Calculated properties

PBE predicts that rhombohedral Pb6SnS7 (R-3m) (at p = 3 GPa) has a volume of 25 Å³/atom.
MACE-MPA-0 (machine-learned potential) gives ZrGeO4 (P2/c) an energy of formation of -2.6 eV/atom.
PBE predicts that rhombohedral ordered Ge0.25Si0.75 (R3m) ((0001) plane strained biaxially by +3%, remaining dimensions unchanged) has an energy relative to the unstrained cell of 23.28 meV/atom and a mean in-plane stress, positive in tension of 5.469 GPa.
r²SCAN gives SrPbSn2O6 (Pmm2) (remark: doubtful: it includes the strain energy of another functional's geometry) an energy of formation of -2.0 eV/atom.
PBE gives rhombohedral MgZn3SnO6 (R3m) (uniaxial strain ε = +0.5% along [1-100]) an energy relative to the unstrained cell of 0.095 meV/atom and a uniaxial stress, positive in tension of 0.577 GPa.
PBE+D3(BJ) predicts that orthorhombic PbZnAsI (Pmm2) has a theoretical band gap of 0.0 eV.
r²SCAN gives monoclinic WTiV2O8 (Pm) a density of states within about 0.4 eV of the Fermi level of 0.291 states/eV per atom, a spin polarisation near the Fermi level of 79.60 % and a largest spin moment on one atom of 1.644 μB.
HSE06 gives Y2O3 (P-3m1) (on the lattice of Gd2O3) a theoretical smallest direct gap of 5.591 eV. When unstrained Y2O3 (Ia-3) is measured, the band gap is 5.6 eV (approximate).
LDA gives monoclinic ordered Hf0.5Zr0.5Cl4 (P2) (remark: doubtful: it includes the strain energy of another functional's geometry) an energy of formation of -2.0 eV/atom.
PBE+D3(BJ) gives trigonal SnSSe (P3m1) (-0.8% (0001) biaxial strain) a hole mass (harmonic mean over directions) of 0.613 m_e, an energy relative to the unstrained cell of 1.425 meV/atom and a mean in-plane stress, positive in tension of -1.096 GPa.
r²SCAN predicts that cubic SrMgFeH6 (F-43m) (remark: doubtful) has a hole mass (harmonic mean over directions) of 8.049 m_e.
r²SCAN predicts that Ti (Im-3m) has a volume of 17 Å³/atom. As measured, Ti (Im-3m) has a volume of 17.68 Å³/atom (298 K, diffraction).
PET-OMat-S (machine-learned potential) gives trigonal Fe3CoMn2 (P3m1) a bulk modulus of 167 GPa.
PET-OMAD-S (machine-learned potential) gives a two-dimensional crystal of TaWS4 (-3% in-plane biaxial strain) an energy relative to the unstrained cell of 26.24 meV/atom and a mean in-plane stress, positive in tension of -4.899 N/m.
PBE predicts that LaLuO3 (P3m1) (at 16 GPa) has a static permittivity of 17. In the lab, LaLuO3 (perovskite, Pnma) at ambient pressure shows a static permittivity of 22 (single crystal).
PBEsol gives tetragonal GdAgSSe (I41md) a net moment of 1.8 μB/atom.